Simulation summary

ordered TlBr0.5Cl0.5 [R-3m] was studied in r2SCAN, where its mean atomic volume equals 35 Å³ per atom.
Mg3Ti2B10 [P6/mmm] was studied in PBE, where its mean atomic volume equals 9 Å³ per atom.
CaEr2O4 [Fd-3m] was studied in r2SCAN, where its mean atomic volume equals 15 Å³ per atom.
Within r2SCAN0, RbYCl4 [P-1] is found to have a mean atomic volume of 33 Å³ per atom.
Within r2SCAN, filled skutterudite EuRu4Sb12 is found to have a mean atomic volume of 24 Å³ per atom.
Within HSE06, TiSiO4 [Imm2] is found to have a mean atomic volume of 23 Å³ per atom.
Within HSE06, half-Heusler LiMgSb is found to have a mean atomic volume of 24 Å³ per atom.
ferric hydroxide (Fe(OH)3) [Pc] was studied in r2SCAN+U+rVV10, where its mean atomic volume equals 8 Å³ per atom.
RbCd4P3 [P4/mmm] was studied in r2SCAN+rVV10, where its mean atomic volume equals 25 Å³ per atom.
TiFeSi [P-62m] was studied in r2SCAN, where its mean atomic volume equals 13 Å³ per atom. Experiment gives TiFeSi (Ima2) a volume of 13.23 Å³/atom (diffraction).
Within r2SCAN, PdF3 [P42nm] is found to have a mean atomic volume of 14 Å³ per atom. Experiment gives PdF3 (R-3c) a volume of 12.78 Å³/atom (diffraction).
Within r2SCAN, HfTaBe4C4 [P-3m1] is found to have a mean atomic volume of 9 Å³ per atom.
Fe2CoSi [R-3m] was studied in r2SCAN, where its mean atomic volume equals 11 Å³ per atom.
RbGdO2 [Fd-3m] was studied in PBE, where its mean atomic volume equals 18 Å³ per atom. In the lab, RbGdO2 (R-3m) shows a volume of 17.79 Å³/atom (diffraction).
Within r2SCAN, zinc-blende ZnTe is found to have a mean atomic volume of 29 Å³ per atom. In experiments on ZnTe (F-43m), the volume is 28.22 Å³/atom (diffraction).
InAl3P4 [P-43m] was studied in HSEsol, where its mean atomic volume equals 21 Å³ per atom.
Within r2SCAN, Ca2ZnGe [P21/m] is found to have a mean atomic volume of 25 Å³ per atom.
Within r2SCAN, SrB2O3F2 [P31m] is found to have a mean atomic volume of 10 Å³ per atom.
CaLaO2(NO2) [Cm] was studied in HSE06, where its mean atomic volume equals 15 Å³ per atom.
ordered MnSb0.25As0.75 [P-6m2] was studied in r2SCAN, where its mean atomic volume equals 18 Å³ per atom.
lanthanum monosilicide (LaSi) [Cmcm] was studied in r2SCAN, where its mean atomic volume equals 26 Å³ per atom. Measurements on LaSi (Pnma) find a volume of 25.16 Å³/atom (diffraction).
inverse spinel nickel cobaltite [P4122] was studied in r2SCAN+U, where its mean atomic volume equals 10 Å³ per atom.
PbHgF4 [P21/m] was studied in LDA, where its mean atomic volume equals 14 Å³ per atom.
Within r2SCAN, NaAgTiF6 [P-31c] is found to have a mean atomic volume of 14 Å³ per atom.
Within r2SCAN+U, UO2 [Fm-3m] is found to have a mean atomic volume of 14 Å³ per atom. Experiment gives it a volume of 13.63 Å³/atom (diffraction).
Rb3I2Br [Immm] was studied in r2SCAN+rVV10, where its mean atomic volume equals 46 Å³ per atom.
Within r2SCAN+U, Mn2TiReO6 [R3] is found to have a mean atomic volume of 11 Å³ per atom.
ScHf2TiN5 [Cm] was studied in PBEsol, where its mean atomic volume equals 12 Å³ per atom.
metaboric acid (HBO2) [Cc] was studied in r2SCAN+rVV10, where its mean atomic volume equals 7 Å³ per atom. When HBO2 (P21/c) is measured, the volume is 8.87 Å³/atom (diffraction).
Within r2SCAN+U, Cu2MnO5 [Cc] is found to have a mean atomic volume of 10 Å³ per atom.
Within PBE, LiEu2AlO4 [P21/m] is found to have a mean atomic volume of 13 Å³ per atom.
Within r2SCAN+rVV10, Rb2CuTaS4 [F222] is found to have a mean atomic volume of 27 Å³ per atom. Measurements on Rb2CuTaS4 (Fddd) find a volume of 28.19 Å³/atom (diffraction).